{"compound": "Mg2ZnO3", "space_group": "P-3m1", "method": "HSE06@PBE", "calculated direct band gap [eV]": 5.086}
{"compound": "OsMg₂H₆", "space_group": "Fm3̄m, cubic", "system": "+2% equibiaxial strain in (111)", "method": "PBEsol", "calculated direct band gap [eV]": 3.185}
{"compound": "SnGeSi10", "space_group": "Cm", "system": "-1% biaxial strain in the (100) plane", "method": "HSE06@PBE", "calculated direct band gap [eV]": 1.405}
{"compound": "Pb₂CaSrO₆", "space_group": "I4̄2m, tetragonal", "method": "optB88-vdW", "calculated direct band gap [eV]": 0.340}
{"compound": "InGaAl2S6", "space_group": "R3", "method": "PBE+D3", "calculated direct band gap [eV]": 1.790}
{"compound": "MnPSe₃", "space_group": "C2/m, monoclinic", "measured": "MnPSe3 (R-3): band gap = 2.5 eV", "method": "LDA+U", "calculated direct band gap [eV]": 1.340}
{"compound": "cubic RuTe₂", "method": "B3LYP", "remark": "doubtful: the step to a band edge, which was taken from another method's bands, may not hold here", "calculated direct band gap [eV]": 1.429}
{"compound": "SnSi₄C₅", "space_group": "R3m, rhombohedral", "system": "(0001) in-plane biaxial strain of +3%, no out-of-plane cell relaxation", "method": "HSE06", "calculated direct band gap [eV]": 3.518}
{"compound": "TaSbO₅", "space_group": "Cmcm, orthorhombic", "system": "P = 4.5 GPa", "method": "PBE", "calculated direct band gap [eV]": 1.753}
{"compound": "AlScN₂", "space_group": "Cm, monoclinic", "system": "-1.5% equibiaxial strain in (010)", "method": "PBE", "calculated direct band gap [eV]": 3.325}
{"compound": "ZrGeO₄", "space_group": "I4̄m2, tetragonal", "system": "(110) in-plane biaxial strain of +4.5%, no out-of-plane cell relaxation", "method": "HSEsol", "calculated direct band gap [eV]": 4.265}
{"compound": "Hf₂LaKO₆", "space_group": "Fm3̄m, cubic", "method": "WC", "calculated direct band gap [eV]": 2.929}
{"compound": "TlSbO2", "space_group": "P4mm", "system": "-0.75% biaxial strain in the (001) plane", "method": "PBE+D3(BJ)", "calculated direct band gap [eV]": 1.584}
{"compound": "tetragonal SnBaF₄", "system": "uniaxial strain ε = +2% along [110]", "method": "PBE+D3(BJ)", "calculated direct band gap [eV]": 3.458}
{"compound": "InAlN₂", "space_group": "P3m1, trigonal", "measured": "Al0.5In0.5N (alloy, wurtzite, P63mc): optical gap = 2.56 eV (film, sputtered on sapphire, degenerate n-type 10^20-10^21 cm-3, Burstein-Moss shifted)", "method": "rev-vdW-DF2", "calculated direct band gap [eV]": 0.605}
{"compound": "GeWO₅", "space_group": "I4mm, tetragonal", "method": "PBE", "calculated direct band gap [eV]": 2.057}
{"compound": "Sr2ZrSnS6", "space_group": "P-3m1", "method": "PBE", "calculated direct band gap [eV]": 0.833}
{"compound": "Sn3GeO8", "space_group": "C2/m", "system": "-1.5% uniaxial strain along [100]", "method": "PBEsol", "calculated direct band gap [eV]": 0.366}
{"compound": "Sn₂GeSiO₈", "space_group": "P2/m, monoclinic", "system": "+1.5% equibiaxial strain in (001)", "method": "HSE06@PBE", "calculated direct band gap [eV]": 3.121}
{"compound": "GaInN₂", "space_group": "P4̄m2, tetragonal", "system": "uniaxial strain ε = +1% along [100]", "measured": "In0.5Ga0.5N (alloy, wurtzite, P63mc): band gap = 1.75 eV (film, 295 K, optical absorption)", "method": "HSE06@PBE", "calculated direct band gap [eV]": 1.108}
{"compound": "rutile MgF2", "space_group": "P42/mnm", "system": "+1.6% uniaxial strain along [110], other dimensions held", "measured": "unstrained MgF2 (P42/mnm): band gap = 12.4 eV (reflectance)", "method": "HSE06", "calculated direct band gap [eV]": 9.054}
{"compound": "MoCaBa₂O₆", "space_group": "Fm3̄m, cubic", "system": "(001) in-plane biaxial strain of +3%, no out-of-plane cell relaxation", "method": "HSE06@PBE", "calculated direct band gap [eV]": 3.844}
{"compound": "MgHgZn2S4", "space_group": "P3m1", "method": "GLLB-SC", "calculated direct band gap [eV]": 1.999}
{"compound": "rhombohedral AlBiO₃", "system": "P = 3 GPa", "method": "PBEsol", "calculated direct band gap [eV]": 2.777}